Calculated properties

compound  symmetry  case  theory  remark  result  lab value
C2SiSn  I-42d, no. 122  (110) facet, 6.7-Å-thick slab  PET-OMat-S (machine-learned potential)  -  surface energy 2.19 J/m2  -
YSc5N6  C2/m  (100) surface, 20.6 Å film  PBE  -  nearest-neighbor distance averaged over all atoms 2.240 Å; height difference between the highest and lowest nuclei in the film 18.39 Å; shortest nearest-neighbor distance 2.190 Å  -
TiGeO4  I41/a  (001) surface, 10.2 Å film  HSE06  -  computed lowest direct bandgap 4.411 eV  -
ZrSnSe4  C2/m  sheet, 1 layer  LDA  -  density of states within about 0.2 eV of the Fermi energy 0.218 states/eV per atom  -
PtSSe3Sn  P3m1, no. 156  v_{Pt}⁰ defect, 24-site supercell  PBE+D3(BJ)  -  average outward displacement of the defect's nearest neighbors -0.186 Å; maximum host-atom displacement 0.357 Å  -
ScInO3  R3c  Ti substituting for In, 1 in 8  PBEsol  -  energy of substitution -2.93 eV  -
TiMo2RuN2 (titanium molybdenum ruthenium nitride)  Imm2, no. 44  -  PBEsol  -  ΔHf -0.60 eV per atom  -
HfSSe  Cm, no. 8  -  rev-vdW-DF2  -  atomic volume 23.5 Å^3/atom  -
HfZrO4  I41/a  (110) surface, 7.2 Å film  PBE  -  EA 2.34 eV  -
GaAlP2  R3m  (11-20) surface, 5.8 Å film  PBE  doubtful: it includes the strain energy of another functional's geometry  surface energy 0.89 J/m2  -
YTaO4 (yttrium tantalate)  P21/c, no. 14  -  PBEsol  -  ΔHf -3.28 eV per atom  YTaO4 (M' monoclinic, P2/c): formation enthalpy -2067 kJ/mol (powder, 298 K, oxide melt solution calorimetry with literature oxide enthalpies)
MgZnO2 (magnesium zinc oxide)  R3m, no. 160  (11-20) facet, 6.5-Å-thick slab  HSE03  -  computed lowest direct bandgap 3.272 eV  MgZnO2 (alloy, P63mc): band gap 4.5 eV (film)